crystal; space group; case; measured; functional; result
ordered MgS0.5Te0.5(1 1 0) surface; I-42d; t_film = 6.4 Å; -; HISS; theoretical minimum vertical band gap 3.665 eV
CuBSSe(0 1 0) surface; Cc; t_film = 7.2 Å; -; r2SCAN+SOC; theoretical minimum vertical band gap 1.470 eV
MoO2Cl2 (molybdenum(VI) dichloride dioxide); Cc; isolated sheet, 2 ML; -; DFT (r2SCAN); theoretical minimum vertical band gap 2.503 eV
GaAlNAs(1 0 0) surface; Pmn21; t_film = 6.9 Å; -; hybrid DFT (HSE06); theoretical minimum vertical band gap 2.299 eV
AgBi2Se3Cl(0 1 0) surface; P21/m; t_film = 6.1 Å; -; MS1; theoretical minimum vertical band gap 1.382 eV
Cs2BaI4; C2/m; (001) surface, 9.3 Å film; -; hybrid DFT (HSE06); theoretical minimum vertical band gap 4.431 eV
Hg2Zn3S4Se; I-4m2; -; -; HISS+SOC; "theoretical minimum vertical band gap 2.017 eV; direction-averaged hole mass mh (harmonic mean) 0.348 m_0"
Ca3SnSe4; P4/mmm; -; -; hybrid DFT (HSE06); theoretical minimum vertical band gap 0.706 eV
ordered Mg0.2Cd0.8Se(1 0 0) surface; I-4; t_film = 4.8 Å; -; DFT (r2SCAN); theoretical minimum vertical band gap 2.011 eV
CeTi2O6; P-31m; -; CeTi2O6 (C2/m): band gap = 2.7 eV; MGGAC; theoretical minimum vertical band gap 1.951 eV
ScCuSe2; -; (110) film, about 11 Å thick (on the ordered crystal's own axes), with Te for the outermost Se; -; DFT (r2SCAN); theoretical minimum vertical band gap 1.222 eV
Pb2SnSe3(0 1 0) surface; Cmmm; t_film = 9.1 Å; Pb2SnSe3 (alloy, Fm-3m): band gap = 0.1 eV (film, doped, 2 K, infrared Landau-level magneto-spectroscopy); hybrid DFT (HSE06); theoretical minimum vertical band gap 0.747 eV
ScOBr (scandium oxybromide); Pmmn; isolated sheet, 3 ML; -; r2SCAN+D3(BJ); theoretical minimum vertical band gap 3.860 eV
BeZn3S2Se2(11-20) surface; R3m; t_film = 7.6 Å; -; HSE03; theoretical minimum vertical band gap 3.350 eV
lizardite-1T (Mg3H4Si2O9); -; isolated sheet, 1 layer thick; -; DFT (LDA); theoretical minimum vertical band gap 4.167 eV
β-silver gallium oxide(0 1 0) surface; -; t_film = 14.2 Å; bulk AgGaO2 (β, Pna21): band gap = 2.1 eV; DFT (PBEsol); theoretical minimum vertical band gap 0.673 eV